Simulation summary

* Co3Ru4 (R-3m): DFT-r2SCAN volume 13 Å³/atom
* Fe3BO6 (Pnma): r2SCAN+U volume 10 Å³/atom; vs experimental value: volume 9.57 Å³/atom (diffraction)
* CuNbO3 (C2/m): DFT-HSE06 volume 14 Å³/atom; vs experimental value: volume 13.54 Å³/atom (diffraction)
* Pr3Ni6Si2 (Im-3m): DFT-r2SCAN volume 16 Å³/atom
* NiIn18Mo2O36 (P1): DFT-r2SCAN volume 12 Å³/atom
* La2RhSi (R3m): r2SCAN+rVV10 volume 29 Å³/atom
* TiRh3Zn2 (Cmmm): DFT-r2SCAN volume 14 Å³/atom
* Y3IrGa3Ge2 (P-62m): DFT-r2SCAN volume 20 Å³/atom